revPBE run on CsSbSe2 (P21/c, no. 14) finished: unit-cell edge length a = 8.488 angstrom, b = 10.595 angstrom, length of lattice vector c = 7.667 angstrom, β angle = 103.12 degrees
AM05 run on Na2Te (Fm-3m) finished: unit-cell edge length a = 7.313 angstrom; vs experiment: a = 7.31 Å (fluorite, X-ray diffraction)
r2SCAN run on Cs2Sb (Pnma, no. 62) finished: unit-cell edge length a = 16.405 angstrom, b = 6.456 angstrom, length of lattice vector c = 11.224 angstrom; vs experiment: a = 15.985, b = 6.319, c = 10.995 Å (diffraction, on the paper's own axes)
RPBE run on matlockite-type lead fluorobromide (remark: it relaxed far from the starting structure) finished: unit-cell edge length a = 4.178 angstrom, length of lattice vector c = 10.362 angstrom; vs experiment: a = 4.188, c = 7.605 Å (tetragonal)